| formula | symmetry | system | functional | remark | result | experiment |
|---|---|---|---|---|---|---|
| RhTeBr | - | O substituting for Br in a sheet, 1 in 12 | HISS | - | computed widest gap near the Fermi level 2.082 eV; computed gap between filled and empty levels 2.082 eV; net spin moment of the cell 1 μB; largest spin moment on one atom 0.695 μB | - |
| orthorhombic perovskite strontium hafnium oxide | Pnma, No. 62 | barium-on-strontium substitution, site fraction 1/8 | HSE | - | computed widest gap near the Fermi level 5.735 eV; computed gap between filled and empty levels 5.735 eV | SrHfO3 (Pnma): band gap = 6.1 eV (film, spectroscopic ellipsometry) |
| Sr2PbO4-type dicadmium stannate | - | zinc-on-tin substitution, site fraction 1/4 | HSE | - | computed widest gap near the Fermi level 0.942 eV; computed gap between filled and empty levels 0.170 eV; net spin moment of the cell 2 μB; largest spin moment on one atom 0.287 μB | - |
| AcNa2SbTe4 | P2/m, No. 10 | neutral interstitial tellurium, 32 atoms per supercell | SCAN0 | - | computed widest gap near the Fermi level 1.553 eV; computed gap between filled and empty levels 1.553 eV | - |
| CuSiO3 (copper(II) metasilicate) | Pmma, No. 51 | chromium-on-silicon substitution, site fraction 1/8 | HSE | not the ground state | computed widest gap near the Fermi level 2.798 eV; computed gap between filled and empty levels 2.798 eV; net spin moment of the cell 10 μB; largest spin moment on one atom 1.684 μB | undoped CuSiO3 (dehydrated dioptase, R-3): band gap = 3.52 eV (powder, 300 K, UV-VIS reflectance) |
| B-niobia | C2/c, No. 15 | zirconium-on-niobium substitution, site fraction 1/8 | HSE | - | computed widest gap near the Fermi level 2.276 eV; computed gap between filled and empty levels 2.024 eV; net spin moment of the cell 1 μB; largest spin moment on one atom 0.772 μB | undoped Nb2O5 (U3O8 type): band gap = 3.3 eV |
| TiInTlF6 | Cm, No. 8 | neutral vacancy on the fluorine sublattice (site 1 of 4), 36 atoms per supercell | r²SCAN | - | computed widest gap near the Fermi level 2.490 eV; computed gap between filled and empty levels 0.000 eV | - |
| ordered Mg0.25Zn0.75O | I4/mmm, No. 139 | - | TM | - | computed widest gap near the Fermi level 1.344 eV; computed gap between filled and empty levels 1.344 eV | Mg0.25Zn0.75O (alloy, wurtzite, P63mc): band gap = 3.8 eV (film, 300 K, optical absorption) |
| CsClF2 | C2/m, No. 12 | sulfur-on-chlorine substitution, site fraction 1/8 | GGA-PBEsol | - | computed widest gap near the Fermi level 1.847 eV; computed gap between filled and empty levels 0.271 eV | - |
| stannite-type CuMn2InSe4 | I-42m | Fe substituting for Mn, 1 in 8 | HSE | - | computed widest gap near the Fermi level 1.903 eV; computed gap between filled and empty levels 1.903 eV; net spin moment of the cell 1 μB; largest spin moment on one atom 4.510 μB | - |
| rhombohedral dibismuth tritelluride | R-3m, No. 166 | - | optB88-vdW | - | computed widest gap near the Fermi level 0.431 eV; computed gap between filled and empty levels 0.431 eV | band gap = 0.15 eV (0 K) |
| ordered TlTe0.5S1.5 | Pnma, No. 62 | lead-on-thallium substitution, site fraction 1/8 | r²SCAN | - | computed widest gap near the Fermi level 0.612 eV; computed gap between filled and empty levels 0.000 eV | undoped TlTe0.5S1.5 (Pnma): smallest direct gap = 1.61 eV (UV/Vis/NIR absorption) |